crystal  space group  case  experiment  method  remark  result
tetragonal SrAgTeF  P4/nmm  -  a = 4.34 Å  DFT-PBEsol  -  ρ_calc 6.500 g cm⁻³; average nearest-neighbour interatomic distance 2.682 Å; a 4.297 Å; lattice constant c 9.465 Å; avg. NN distance at the Sr site (4 neighbors) 2.514 Å
tetragonal Hf₄FeGa  P4/mcc  -  -  DFT-PBEsol  -  enthalpy of formation -0.31 eV/atom
hexagonal MnFe₃  P-6m2  -  -  WC  -  DOS within ~0.2 eV of EF 1.190 states/eV per atom; Fermi velocity averaged over the Fermi surface 3.213 10⁵ m/s
Mn5Ga2Ge  I-4m2  -2% biaxial strain in the (001) plane  -  HSE12s  not the ground state  calculated Eg 0.00 eV
rhombohedral RuPd₃GeSi₃  R3  -  -  MACE-MPA-0 (machine-learned potential)  -  C44 44.34 GPa; Voigt-Reuss-Hill Poisson ratio ν_VRH 0.294; speed of sound (longitudinal, polycrystalline) 4.446 km/s; aggregate shear-wave velocity VS 2.400 km/s; elastic Debye temperature θD 330.6 K
monoclinic ScAlN₂  Cm  -  -  DFT (LDA)  -  me* 0.22 m₀
orthorhombic SbSeI  Pnma  +1.5% biaxial strain in the (001) plane  unstrained SbSeI (Pnma): volume = 31.15 Å³/atom (diffraction)  DFT (LDA)  -  atomic volume 29.9 Å3/atom
hexagonal HfNi₆Ge₆  P6/mmm  -0.75% biaxial strain in the (0001) plane  -  DFT-r2SCAN  -  a 5.030 Å; lattice constant c 7.752 Å; ρ_calc 9.447 g cm⁻³; average nearest-neighbour interatomic distance 2.446 Å; shortest bond length from Ni to its first coordination sphere 2.420 Å; first-shell Ni bond distance (max.) 2.611 Å
SrLa2SnO6  R-3  -  -  DFT-PBEsol  -  static dielectric constant ε0 18.7
tetragonal SrCuSeF  P4/nmm  -0.75% biaxial strain in the (001) plane  SrCuSeF (P4/nmm): band gap = 2.8 eV (film, UV-vis-NIR optical transmission)  DFT-PBEsol  -  calculated Eg 1.31 eV
rhombohedral Be₂Cd₃Se₃Te₂  R3m  -  -  PET-OMat-S (machine-learned potential)  -  lowest optical phonon frequency at Γ (imaginary shown as negative) 22.95 cm-1
tetragonal BaPbO₂  P4/mmm  on the lattice of BaCaO2  -  HISS  -  bulk elastic modulus 126 GPa
triclinic C₁₂H₁₄Cl₂N₂O₈  P-1  at 1.5 GPa  C12H14Cl2N2O8 (P-1) at ambient pressure: volume = 10.17 Å³/atom (120 K, diffraction)  r²SCAN+rVV10  -  atomic volume 9.1 Å3/atom
Ba2CaNAs  P4/mmm  -  -  DFT-HSE06  -  calculated direct gap Eg,dir 0.280 eV
tetragonal CeIrAl₄Ga₂  P4/mmm  +4.5% shear strain between [110] and [001]  -  DFT-r2SCAN  -  DOS within ~0.2 eV of EF 0.712 states/eV per atom; energy relative to the unstrained structure 8.018 meV atom⁻¹; τ_shear 3.121 GPa
tetragonal In₄Ga₃AlAs₈  P-4m2  +3% uniaxial strain along [110]  -  MACE-MPA-0 (machine-learned potential)  -  energy relative to the unstrained structure 3.004 meV atom⁻¹; applied uniaxial stress (σ > 0 for tension) 1.253 GPa
orthorhombic Pb₂MgZnTe₄  Pmmm  -  -  SevenNet-0 (machine-learned potential)  -  atomic volume 30.5 Å3/atom
monoclinic Ti₂CoSb  P2₁/m  -  -  DFT-r2SCAN  -  bulk elastic modulus 125 GPa
monoclinic C₁₀H₂₄P₂O₄  C2/m  -1% uniaxial strain along [001]  -  rVV10  -  a 12.44 Å; unit-cell edge length b 8.657 Å; lattice constant c 7.922 Å; ρ_calc 1.207 g cm⁻³; average nearest-neighbour interatomic distance 1.213 Å; shortest bond length from O to its first coordination sphere 1.269 Å
rock-salt BaS  -  +2.4% biaxial strain in the (111) plane, other dimensions held  unstrained BaS (NaCl type, Fm-3m): smallest direct gap = 3.94 eV (single crystal, 2 K, direct gap at X point)  DFT (LDA)  -  calculated direct gap Eg,dir 2.046 eV
monoclinic Zr₄Co₄AlSn  C2/m  -  -  MACE-MPA-0 (machine-learned potential)  -  atomic volume 16.7 Å3/atom
tetragonal VTa₈  I4/mmm  on the lattice of VMo8  -  PET-OMAD-S (machine-learned potential)  -  VRH shear modulus G 49.37 GPa; E_Hill 140.2 GPa; C11 354.0 GPa; C12 262.1 GPa; C13 262.5 GPa; C33 356.4 GPa
monoclinic Ta₆O  C2/m  -  -  HISS  -  calculated Eg 0.00 eV
LiAg2PCl6  R3  -1% biaxial strain in the (0001) plane  -  HSE06+D3  -  calculated direct gap Eg,dir 4.438 eV; energy relative to the unstrained structure 0.433 meV atom⁻¹; average of the two in-plane principal stresses (tension taken as positive) -0.166 GPa